Within DFT (r2SCAN), the (100) surface of FeCo2Ge2 [Pmma] (ending in FeCo over CoGe2 and, on the other side, ending in CoGe2 over FeCo) is found to have a γ_avg of 1.85 J m⁻² and a mean surface stress (fxx + fyy)/2 (tension positive) of 0.2 N/m.
Within DFT (r2SCAN), the (001) surface of Y2CoGa8 [P4/mmm] (ending in 2 Ga over YGa and, on the other side, ending in YGa over 2 Ga) is found to have a γ_avg of 0.81 J m⁻² and a mean surface stress (fxx + fyy)/2 (tension positive) of 1.8 N/m.
Within hybrid DFT (HSE06), a manganese dopant on a scandium site (Mn_{Sc}) in orthorhombic perovskite yttrium orthoscandate is found to have a charge-state transition level (+1/0) referenced to the VBM of 2.23 eV, a charge-state transition level (+1/0) under the CBM of 4.10 eV, a charge-state transition level (0/-1) referenced to the VBM of 3.08 eV and a charge-state transition level (0/-1) under the CBM of 3.25 eV.
Within DFT (r2SCAN), a (10-14)-oriented surface of LiTaF6 (lithium hexafluorotantalate) [R-3, no. 148] (terminated by a half-occupied layer of F, with a half-occupied layer of F and LiTaF2 beneath) is found to have an ESS − EV (filled surface states) of 0.56 eV, a depth of empty surface states below the conduction band minimum of 0.16 eV and an isotropic part of the surface stress tensor (positive for tension) of 0.1 N/m.
A neutral vacant titanium site (Va_{Ti}) in Ti7TaC8 [Fm-3m, no. 225] (24d (0, 0.25, 0.25), Ti-rich chemical potentials) was studied in DFT (r2SCAN), where its formation energy equals 6.83 eV.
Within hybrid DFT (HSE06), a chlorine dopant on a sulfur site (Cl_{S}) in BiRhS [P2_13, no. 198] (remark: further charges may be stable) is found to have a charge-state transition level (+1/0) referenced to the VBM of 0.94 eV and a charge-state transition level (+1/0) under the CBM of 0.00 eV.
The (100) surface of TmPtAl [Pnma] (ending in Tm over Al) was studied in DFT (r2SCAN), where its isotropic part of the surface stress tensor (positive for tension) equals 1.5 N/m.
Within r2SCAN+rVV10, the (001) SnMoO2 surface [C2/m, no. 12] (Sn-terminated, with O beneath) is found to have a work function of 3.82 eV.
The (001) surface of AgPtAsS2 [Cmc21] (ending in As over AgPt, from the bulk band edges) was studied in hybrid DFT (HSE06), where its E_vac − E_VBM equals 5.27 eV.
Within DFT (r2SCAN), the (101) surface of AgPd(SO4)2 [C2/m] (ending in 4 O over S) is found to have a surface energy per unit area of 0.28 J m⁻².
The (100) surface of Na4OI2 [I4/mmm] (ending in Na4OI2 over Na4OI2) was studied in DFT (r2SCAN), where its calculated surface gap equals 2.78 eV.
A sodium dopant on a calcium site (Na_{Ca}) in Ca2(Se2O5)(SeO3) [P-1, no. 2] (Wyckoff site 2i, x = 0.21, y = 0.34, z = 0.04) was studied in r2SCAN with HSE06 band edges, where its zero-phonon line for electron capture in charge state 0 equals 3.52 eV, its structural relaxation energy after a defect of charge 0 captures an electron equals 1.26 eV, its mean phonon energy Eph for capture of an electron by the 0 charge state equals 59 meV, its Huang–Rhys factor S (lower bound, electron capture, q = 0) equals 21.3, its classical nonradiative multiphonon (NMP) barrier for electron capture in charge state 0 equals 1.02 eV and its photoluminescence peak energy for radiative recombination of a conduction-band electron with the defect in charge state 0 equals 2.27 eV.
An arsenic dopant on a selenium site (As_{Se}) in BiRhSe [P2_13, no. 198] (at the allowed chemical potentials that minimize its formation energy) was studied in r2SCAN with HSE06 band edges, where its defect formation energy ΔHD,q (q = 0, EF = EV) equals 0.90 eV and its defect formation energy ΔHD,q (q = -1, EF = EV) equals 0.90 eV.
Within r2SCAN with HSE06 band edges, a cerium dopant on a strontium site (Ce_{Sr}) in SrWON2 [P1, no. 1] (at (0.74, 0.77, 0.75), Wyckoff 1a) (remark: further charges may be stable) is found to have a spectral width of the emission at T = 300 K (h⁺ capture, initial q = +1) of 0.36 eV.
Within DFT (r2SCAN), the (001) surface of Np2Se5 [P42/nmc] (ending in 2 Se over Np) is found to have an outward displacement of the outermost Se atoms relative to the slab centre of 0.16 angstrom.
A native magnesium interstitial (Mg_{i}) in wolframite-type magnesium molybdate [P2/c, no. 13] was studied in hybrid DFT (HSE06) (remark: further charges may be stable), where its charge-state transition level (+2/+1) referenced to the VBM equals 3.09 eV, its charge-state transition level (+2/+1) under the CBM equals 0.85 eV, its charge-state transition level (+1/0) referenced to the VBM equals 3.40 eV and its charge-state transition level (+1/0) under the CBM equals 0.55 eV.
Within r2SCAN with HSE06 band edges, an aluminum dopant on a silicon site (Al_{Si}) in wurtzite-kesterite Ag2ZnSiS4 (at the allowed chemical potentials that minimize its formation energy) (remark: further charges may be stable) is found to have a defect formation energy ΔHD,q (q = +2, EF = EV) of 1.65 eV, a defect formation energy ΔHD,q (q = +1, EF = EV) of 1.19 eV, a defect formation energy ΔHD,q (q = 0, EF = EV) of 1.37 eV and a defect formation energy ΔHD,q (q = -1, EF = EV) of 1.50 eV.
the (100) lacunar spinel GaV4S8 surface [F-43m, no. 216] (terminated by 4 S, with 2 V beneath) was studied in DFT (r2SCAN), where its μ_loc (topmost V atoms) equals 0.82 μ_B.
Within hybrid DFT (HSE06), the (0001) MnPt3Se8 surface [R-3m, no. 166] (terminated by 4 Se, with MnPt3 beneath, from the bulk band edges) is found to have an E_vac − E_VBM of 5.42 eV.
A potassium dopant on a barium site (K_{Ba}) in BaGeOF4 [Pbcm, no. 57] was studied in hybrid DFT (HSE06) (remark: further charges may be stable), where its charge-state transition level (0/-1) referenced to the VBM equals 0.76 eV and its charge-state transition level (0/-1) under the CBM equals 5.52 eV.
Within r2SCAN with HSE06 band edges, a chlorine dopant on a sulfur site (Cl_{S}) in CuScS2 [P3m1, no. 156] (1a site, fractional coordinates 0, 0, 0.62, growth limit where the defect forms most readily) is found to have a defect formation energy with EF halfway between the VBM and CBM of 0.76 eV.
A tin-on-zinc antisite (Sn_{Zn}) in BaZn3Sn4O12 [Im-3, no. 204] was studied in r2SCAN with HSE06 band edges (remark: further charges may be stable), where its charge-state transition level (+2/+1) referenced to the VBM equals 2.93 eV, its charge-state transition level (+2/+1) under the CBM equals 0.03 eV, its charge-state transition level (+1/0) referenced to the VBM equals 2.95 eV and its charge-state transition level (+1/0) under the CBM equals 0.01 eV.
Within hybrid DFT (HSE06), a silicon dopant on a gallium site (Si_{Ga}) in Sr2GaSbO6 [I4/m, no. 87] is found to have a charge-state transition level (+1/0) referenced to the VBM of 3.22 eV and a charge-state transition level (+1/0) under the CBM of 0.01 eV.
C6H5Ag2BrO5S [P2_1/c, no. 14] was studied in r2SCAN+rVV10, where its V/N equals 11.8 Å³/atom. Experimentally, C6H5Ag2BrO5S (P21/c) has a volume of 12.79 Å³/atom (295 K, diffraction).